Simulation summary

löllingite (As2Fe), external pressure of 20 GPa
functional: LAK
mean atomic volume: 13.9 Å^3/atom
experiment: As2Fe (Pnnm) at ambient pressure: volume 15.24 Å³/atom (diffraction)

bcc Mo
functional: EAM (force field)
mean atomic volume: 15.6 Å^3/atom
experiment: volume 15.59 Å³/atom (diffraction)

MgO2Zn [P-4m2]
functional: rigid-ion Morse (force field)
mean atomic volume: 11.9 Å^3/atom

AlBP2 [P3m1]
functional: PET-OMAD-S (machine-learned potential)
mean atomic volume: 15.7 Å^3/atom

AlRu3 [Fm-3m]
functional: MACE-MPA-0 (machine-learned potential)
mean atomic volume: 13.9 Å^3/atom

B2 TiRu [Pm-3m], +1% biaxial strain in the (001) plane
functional: MACE-MPA-0 (machine-learned potential)
mean atomic volume: 14.8 Å^3/atom
experiment: unstrained TiRu (Pm-3m): volume 14.47 Å³/atom (diffraction)

cubic BN, (110) biaxial strain, ε = +1%
functional: PBE+D3
mean atomic volume: 6.0 Å^3/atom
experiment: unstrained BN (F-43m): volume 5.91 Å³/atom (diffraction)

hexagonal CW, (0001) biaxial strain, ε = +2%
functional: DFT-PBE
mean atomic volume: 10.9 Å^3/atom
experiment: unstrained CW (P-6m2): volume 10.38 Å³/atom (diffraction)

cubic BAs [F-43m], -0.8% biaxial strain in the (111) plane
functional: optB88-vdW
mean atomic volume: 13.8 Å^3/atom
experiment: unstrained BAs (F-43m): volume 13.63 Å³/atom (diffraction)

MgCdTe2 [P3m1]
functional: DFT (LDA)
mean atomic volume: 32.5 Å^3/atom

BInSb2 [P-4m2]
functional: DFT (LDA)
mean atomic volume: 24.4 Å^3/atom

Hf3Ti [Pm-3m]
functional: DFT-PBEsol
mean atomic volume: 20.3 Å^3/atom

rock-salt ZrC [Fm-3m]
functional: DFT-PBEsol
mean atomic volume: 12.7 Å^3/atom
experiment: volume 12.98 Å³/atom (298 K, diffraction)

Al2CuPt [P4/mmm]
functional: DFT-PBEsol
mean atomic volume: 13.7 Å^3/atom

O4SiTi [I-4m2]
functional: DFT-r2SCAN
remark: doubtful: the cell's symmetry or starting geometry may have kept it from a lower structure
mean atomic volume: 20.5 Å^3/atom

vacancy-ordered double perovskite Cl6Cs2Sn
functional: PBEsol+D3(BJ)
mean atomic volume: 28.2 Å^3/atom
experiment: volume 30.77 Å³/atom (diffraction)